Calculated properties

Compound	Symmetry	Case	Functional	Result	experiment
WSSe	Cm	2D sheet, 3-layer	optB88-vdW	calculated smallest direct gap 1.436 eV	WSSe (alloy, P63/mmc): optical gap 1.77 eV (1 layer, micro-photoluminescence peak)
NbW2	Fmmm	-	r2SCAN	calculated bandgap 0.00 eV	-
CdGeI4	Pm	2D sheet, 2-layer	HSE06@PBE	calculated smallest direct gap 3.095 eV	-
FeB-type TiSi(100) surface	Pnma	9.8 Å thin film	PBEsol	electronic density of states near the Fermi level (within about 0.2 eV) 0.594 states/eV per atom	-